Simulation summary

formula; space group; case; measured; theory; remark; calculated band gap [eV]
chalcopyrite AgGaTe2; -; -; band gap = 1.32 eV (chalcopyrite, direct); HSE06, corrected for spin-orbit coupling; -; 0.96
(NH4)6Sb4(SO4)3F12; P3; -; -; HSE06, corrected for spin-orbit coupling; it relaxed far from the starting structure; 5.54
Cs3Bi2I6Cl3; P-3m1; -; optical gap = 2.07 eV; MS2; -; 2.27
Pb3Bi(PO4)3; Cc; structure relaxed at the r²SCAN level; -; PBE0; -; 5.80
NaCl-type NdN; -; -; -; PBE0; 4f levels left out; 1.18
wurtzite-stannite Cu2CdSiS4; -; structure relaxed at the r²SCAN level; band gap = 2.45 eV (wurtz-stannite, 300 K, indirect); HSE06 hybrid DFT; -; 2.33
SmScO3; Pnma; structure relaxed at the r²SCAN level; SmScO3 (Pnma): band gap = 5.55 eV (film, ellipsometry); r²SCANh; 4f levels left out; 5.93
Tl2SnS3; C2/m; -; band gap = 1.44 eV (monoclinic); BEEF-vdW; -; 1.09
tetragonal BiOBr; P4/nmm; on the r2SCAN+rVV10 structure; band gap = 2.87 eV; mBJ; -; 3.10
Magnéli phase V5O9; P-1; -; band gap = 0.2 eV; HSEsol; -; 1.24
CsErZnTe3; Cmcm; -; band gap = 2.12 eV (orthorhombic, approximate); GGA-PBEsol; 4f levels left out; 1.26
CsInTe2; C2/c; -; CsInTe2 (I4/mcm): band gap = 2.16 eV; DFT-LDA; it relaxed far from the starting structure; 1.40
Ba2YCu4O8 (Y124); -; -; -; BLYP; -; 0.00
Fe2(SeO3)3; P63/m; -; -; PBE0; -; 4.42
beta-Ga2O3; -; structure relaxed at the r²SCAN level; band gap = 4.6 eV (beta, monoclinic, powder, 300 K, diffuse reflectance); r²SCAN's gap plus its shift to 300 K, by r²SCAN's harmonic phonons, and in part a learned potential's expansion of a structure that it relaxed and DFT didn't; -; 2.34
NaBaP3O9; P212121; structure relaxed at the r²SCAN level; -; G0W0@HSE06; -; 9.69
LiSrAl3N4; P-1; on the r2SCAN structure; optical gap = 4.7 eV; HSE06 hybrid DFT; -; 4.09
chalcopyrite LiInTe2; I-42d; geometry optimized at the r²SCAN+rVV10 level; band gap = 1.46 eV (chalcopyrite); G0W0@r²SCAN; -; 2.74
Ag3CuS2; I41/amd; -; optical gap = 1.05 eV (jalpaite, I41/amd, optical reflectance); HSE06+D3; -; 0.77
α-SnSe; Pnma; -; band gap = 0.9 eV (Pnma, indirect); HSE06 hybrid DFT; -; 1.11
orthorhombic Ba2SiO4; Pnma; on the r2SCAN structure; -; PBE0; -; 7.17
orthorhombic LaRhO3; -; structure relaxed at the r²SCAN level; band gap = 1.35 eV; evGW0; -; 1.80
CuAlTe2; I-42d; geometry optimized at the r²SCAN+rVV10 level; band gap = 2.06 eV (chalcopyrite, 300 K); HISS; -; 2.56
NbS2Cl2; C2/m; -; band gap = 1.89 eV (single crystal, 298 K, indirect, optical absorption); HSEsol; -; 2.52